{"formula": "rhombohedral K4CdP2", "sg": "#166", "case": "-0.8% [11-20] uniaxial strain", "xc": "r2SCAN", "a [Å]": 5.683, "c-axis lattice parameter [Å]": 27.12, "crystal density [g/cm3]": 2.183, "average nearest-neighbour interatomic distance [Å]": 2.911, "shortest bond length from K to its first coordination sphere [Å]": 3.237, "largest K–ligand distance in the first coordination shell [Å]": 3.963, "experimental value": "unstrained K4CdP2 (R-3m): a = 5.681 Å (single crystal, single-crystal X-ray diffraction)"}
{"formula": "monoclinic Ta4NbMo3C4", "sg": "#6", "xc": "r2SCAN", "a [Å]": 4.821, "lattice constant b [Å]": 3.099, "c-axis lattice parameter [Å]": 10.73, "crystal density [g/cm3]": 11.94, "average nearest-neighbour interatomic distance [Å]": 2.150, "conventional unit-cell parameter β [degrees]": 90.24}
{"formula": "trigonal Mo4S4SeTe3", "sg": "#156", "case": "(0001) biaxial strain, ε = -1%", "xc": "rev-vdW-DF2", "a [Å]": 3.287, "c-axis lattice parameter [Å]": 26.25, "crystal density [g/cm3]": 6.585, "average nearest-neighbour interatomic distance [Å]": 2.504, "shortest bond length from S to its first coordination sphere [Å]": 2.415, "largest S–ligand distance in the first coordination shell [Å]": 2.428}
{"formula": "triclinic CuIn2Se3Br", "sg": "#1", "case": "-1% [100] uniaxial strain", "xc": "PBE", "a [Å]": 5.807, "lattice constant b [Å]": 5.986, "c-axis lattice parameter [Å]": 7.163, "crystal density [g/cm3]": 4.933, "average nearest-neighbour interatomic distance [Å]": 2.499, "shortest bond length from Br to its first coordination sphere [Å]": 2.745}
{"formula": "Cu2HgSiSe4", "sg": "I-4", "case": "at 4 GPa", "xc": "PBEsol", "a [Å]": 5.513, "c-axis lattice parameter [Å]": 11.07, "crystal density [g/cm3]": 6.629, "average nearest-neighbour interatomic distance [Å]": 2.345, "shortest bond length from Se to its first coordination sphere [Å]": 2.293, "largest Se–ligand distance in the first coordination shell [Å]": 2.593, "experimental value": "Cu2HgSiSe4 (wurtz-stannite, Pmn21) at ambient pressure: density 6.248 g/cm³ (300 K, X-ray)"}
{"formula": "orthorhombic GdScO3 (gadolinium scandate)", "sg": "#62", "xc": "PBE+U", "a [Å]": 5.793, "lattice constant b [Å]": 8.029, "c-axis lattice parameter [Å]": 5.523, "experimental value": "a = 5.742, b = 7.926, c = 5.482 Å (diffraction, on the paper's own axes)"}
{"formula": "La2YTaO7", "sg": "Cmmm", "case": "at 10 GPa", "xc": "PBEsol", "a [Å]": 7.175, "lattice constant b [Å]": 10.69, "c-axis lattice parameter [Å]": 3.881, "crystal density [g/cm3]": 7.356, "average nearest-neighbour interatomic distance [Å]": 2.107, "shortest bond length from Y to its first coordination sphere [Å]": 2.327}
{"formula": "trigonal Cs2CuFeF6", "sg": "#164", "xc": "PBE+U", "a [Å]": 6.403, "c-axis lattice parameter [Å]": 5.455}
{"formula": "monoclinic Zn10SSe8Te", "sg": "#8", "case": "(001) biaxial strain, ε = -3%", "xc": "PBEsol", "a [Å]": 27.60, "lattice constant b [Å]": 3.885, "c-axis lattice parameter [Å]": 8.203, "crystal density [g/cm3]": 5.509, "average nearest-neighbour interatomic distance [Å]": 2.396, "shortest bond length from Te to its first coordination sphere [Å]": 2.534}
{"formula": "cubic SnSiO4", "sg": "#216", "case": "pressurized to 1 GPa", "xc": "PBEsol", "a [Å]": 8.117, "crystal density [g/cm3]": 2.618, "average nearest-neighbour interatomic distance [Å]": 1.665, "shortest bond length from O to its first coordination sphere [Å]": 1.619, "largest O–ligand distance in the first coordination shell [Å]": 1.619, "change in cell volume [%]": -0.889}
{"formula": "orthorhombic Nb3CN2", "sg": "#59", "case": "(001) biaxial strain, ε = -3%", "xc": "PBE", "a [Å]": 3.045, "lattice constant b [Å]": 4.296, "c-axis lattice parameter [Å]": 9.754, "crystal density [g/cm3]": 8.297, "average nearest-neighbour interatomic distance [Å]": 2.153, "shortest bond length from C to its first coordination sphere [Å]": 2.149}
{"formula": "LaB2", "sg": "P6/mmm", "case": "+1.5% biaxial strain in the (11-20) plane", "xc": "PBEsol", "a [Å]": 3.317, "c-axis lattice parameter [Å]": 4.324, "crystal density [g/cm3]": 6.576, "average nearest-neighbour interatomic distance [Å]": 2.197, "shortest bond length from B to its first coordination sphere [Å]": 1.856, "largest B–ligand distance in the first coordination shell [Å]": 1.988}
{"formula": "trigonal CrMnAs2", "sg": "#164", "xc": "PBE", "a [Å]": 3.668, "c-axis lattice parameter [Å]": 5.516, "crystal density [g/cm3]": 6.635, "average nearest-neighbour interatomic distance [Å]": 2.524}
{"formula": "MgFeGa4O8", "sg": "F-43m", "case": "at 9 GPa", "xc": "PBEsol", "a [Å]": 8.246, "crystal density [g/cm3]": 5.769, "average nearest-neighbour interatomic distance [Å]": 1.949, "average of the 4 shortest interatomic distances from the Mg site [Å]": 1.936}
{"formula": "tetragonal Ba2ZrTiO6", "sg": "#123", "xc": "PBE", "a [Å]": 5.830, "c-axis lattice parameter [Å]": 4.160, "crystal density [g/cm3]": 5.986, "average nearest-neighbour interatomic distance [Å]": 2.206, "shortest bond length from O to its first coordination sphere [Å]": 1.998, "largest O–ligand distance in the first coordination shell [Å]": 2.125}
{"formula": "Mg2Cu2SiGeO8", "sg": "Imm2", "case": "+3.6% biaxial strain in the (100) plane", "xc": "PBEsol", "a [Å]": 5.582, "lattice constant b [Å]": 6.146, "c-axis lattice parameter [Å]": 8.348, "crystal density [g/cm3]": 4.690, "average nearest-neighbour interatomic distance [Å]": 1.828, "shortest bond length from Si to its first coordination sphere [Å]": 1.683}
{"formula": "InVP2Br2", "sg": "P-6m2", "xc": "PBE+D3(BJ)", "a [Å]": 3.670, "c-axis lattice parameter [Å]": 11.75, "crystal density [g/cm3]": 4.698, "average nearest-neighbour interatomic distance [Å]": 2.604}
{"formula": "monoclinic In3PAsBi", "sg": "#6", "case": "(001) biaxial strain, ε = -0.8%", "xc": "PBE", "a [Å]": 7.714, "lattice constant b [Å]": 4.419, "c-axis lattice parameter [Å]": 11.05, "crystal density [g/cm3]": 5.812, "average nearest-neighbour interatomic distance [Å]": 2.673, "shortest bond length from Bi to its first coordination sphere [Å]": 2.857}
{"formula": "1T-TiSe2", "sg": "P-3m1", "xc": "PBE+D3(BJ)", "a [Å]": 3.481, "c-axis lattice parameter [Å]": 5.857, "crystal density [g/cm3]": 5.559, "average nearest-neighbour interatomic distance [Å]": 2.541, "shortest bond length from Ti to its first coordination sphere [Å]": 2.541, "largest Ti–ligand distance in the first coordination shell [Å]": 2.541, "experimental value": "a = 3.54 Å, density 5.26 g/cm³ (hexagonal)"}
{"formula": "hexagonal TbFeAl2B3", "sg": "#186", "xc": "PBE", "a [Å]": 3.641, "c-axis lattice parameter [Å]": 17.20}
{"formula": "YTaO4", "sg": "P21/c", "xc": "r2SCAN", "a [Å]": 5.853, "lattice constant b [Å]": 4.961, "c-axis lattice parameter [Å]": 5.776, "crystal density [g/cm3]": 7.041, "average nearest-neighbour interatomic distance [Å]": 2.014, "conventional unit-cell parameter β [degrees]": 110.1, "experimental value": "YTaO4 (phase not stated): density 7.5 g/cm³ (Nb-activated phosphor)"}
{"formula": "cubic CuRh2P2I2", "sg": "#216", "xc": "PBE", "a [Å]": 10.81, "crystal density [g/cm3]": 6.150, "average nearest-neighbour interatomic distance [Å]": 2.411}
{"formula": "tetragonal Pb2HfTiO6", "sg": "#123", "case": "pressurized to 5 GPa", "xc": "PBEsol", "a [Å]": 4.005, "c-axis lattice parameter [Å]": 7.924, "crystal density [g/cm3]": 9.625, "average nearest-neighbour interatomic distance [Å]": 2.120, "shortest bond length from Pb to its first coordination sphere [Å]": 2.751, "largest Pb–ligand distance in the first coordination shell [Å]": 2.884}
{"formula": "PVTe4", "sg": "Cmmm", "case": "at 0.5 GPa", "xc": "PBE", "a [Å]": 8.922, "lattice constant b [Å]": 8.924, "c-axis lattice parameter [Å]": 4.207, "crystal density [g/cm3]": 5.872, "average nearest-neighbour interatomic distance [Å]": 2.689, "average of the 6 shortest interatomic distances from the P site [Å]": 2.774}
{"formula": "monoclinic HfSnSi2O8", "sg": "#6", "case": "(001) biaxial strain, ε = +2%", "xc": "PBEsol", "a [Å]": 4.536, "lattice constant b [Å]": 3.025, "c-axis lattice parameter [Å]": 8.920, "crystal density [g/cm3]": 6.531, "average nearest-neighbour interatomic distance [Å]": 1.866, "shortest bond length from Si to its first coordination sphere [Å]": 1.752}
{"formula": "trigonal ZnGe2SnO5", "sg": "#156", "xc": "rev-vdW-DF2", "a [Å]": 3.207, "c-axis lattice parameter [Å]": 15.10, "crystal density [g/cm3]": 5.054, "average nearest-neighbour interatomic distance [Å]": 2.034}
{"formula": "trigonal Cd2AsCl", "sg": "#156", "xc": "PBEsol", "a [Å]": 4.420, "c-axis lattice parameter [Å]": 6.729, "crystal density [g/cm3]": 4.889, "average nearest-neighbour interatomic distance [Å]": 2.598, "shortest bond length from Cl to its first coordination sphere [Å]": 2.761, "largest Cl–ligand distance in the first coordination shell [Å]": 2.941}
{"formula": "orthorhombic AlB3N4", "sg": "#44", "case": "pressurized to 6 GPa", "xc": "r²SCAN+D3(BJ)", "a [Å]": 2.616, "lattice constant b [Å]": 11.52, "c-axis lattice parameter [Å]": 4.676, "crystal density [g/cm3]": 2.720, "average nearest-neighbour interatomic distance [Å]": 1.488, "shortest bond length from Al to its first coordination sphere [Å]": 1.649}
{"formula": "rhombohedral SnGeSi3", "sg": "#160", "xc": "PBEsol", "a [Å]": 4.028, "c-axis lattice parameter [Å]": 49.48, "crystal density [g/cm3]": 3.949, "average nearest-neighbour interatomic distance [Å]": 2.412, "shortest bond length from Sn to its first coordination sphere [Å]": 2.525, "largest Sn–ligand distance in the first coordination shell [Å]": 2.639}
{"formula": "HfZrN2", "sg": "P-6m2", "xc": "PBE", "a [Å]": 3.173, "c-axis lattice parameter [Å]": 5.473, "crystal density [g/cm3]": 10.36, "average nearest-neighbour interatomic distance [Å]": 2.281}
{"formula": "BaScCoF7", "sg": "C2/c", "xc": "PBE+U", "a [Å]": 9.663, "lattice constant b [Å]": 9.692, "c-axis lattice parameter [Å]": 7.767, "conventional unit-cell parameter β [degrees]": 126.5}
{"formula": "trigonal ZrPtSe4", "sg": "#164", "case": "(0001) biaxial strain, ε = -0.8%", "xc": "PBE+D3(BJ)", "a [Å]": 3.699, "c-axis lattice parameter [Å]": 11.14, "crystal density [g/cm3]": 7.570, "average nearest-neighbour interatomic distance [Å]": 2.596, "shortest bond length from Pt to its first coordination sphere [Å]": 2.509, "largest Pt–ligand distance in the first coordination shell [Å]": 2.509}